Simulation summary

OsK₂As₂ in Ibam by r2SCAN => average volume per atom 29.2 Å^3/atom
FeSrH₈ in I4mm by r2SCAN => average volume per atom 8.2 Å^3/atom
Ir₂TiEr₂Si₃ in Cmcm by r2SCAN => average volume per atom 16.7 Å^3/atom
ThNCl in P4/nmm by HSE06+D3 => average volume per atom 18.6 Å^3/atom
PrBaLiTe₃ in Cmcm by PBE => average volume per atom 34.6 Å^3/atom
NaCl in R3m by LDA => average volume per atom 31.6 Å^3/atom [experiment: NaCl (Fm-3m): volume = 22.43 Å³/atom (298 K, diffraction)]
Th(SO4)2 in I-4m2 by r2SCAN => average volume per atom 13.5 Å^3/atom
anti-CdCl2-type Cs2O in R-3m by vdW-DF3-opt2 => average volume per atom 32.3 Å^3/atom [experiment: volume = 33.10 Å³/atom (diffraction)]
FeS in P321 by r2SCAN => average volume per atom 15.0 Å^3/atom [experiment: FeS (P-62c): volume = 15.09 Å³/atom (diffraction)]
AgLuLi₂ in F4̄3m by r2SCAN => average volume per atom 19.9 Å^3/atom
AgLuF4 in I4/mcm by r2SCAN => average volume per atom 13.9 Å^3/atom
NiCr2S4 in P21/m by r2SCAN+rVV10 => average volume per atom 15.9 Å^3/atom